rocksalt lithium chloride
functional: DFT-PBE
volume: 17 Å^3/atom
experiment: volume 17.00 Å³/atom (diffraction)

CaCl2 (space group R-3m), sheet, 5 layers
functional: rev-vdW-DF2
E_vac − E_VBM: 8.0 eV

CdCl2 (space group R-3m), sheet, 5 layers
functional: HSE06@PBE
computed energy band gap: 4.8 eV
experiment: bulk CdCl2 (R-3m): band gap 6.4 eV (single crystal, near-normal-incidence reflectance)

hexagonal germanium(IV) oxide, neutral vacancy on the O sublattice, supercell size: 27 atoms
functional: DFT-PBEsol
average outward relaxation of the first-neighbor shell around the defect: -0.277 Å
largest displacement of a host atom: 0.362 Å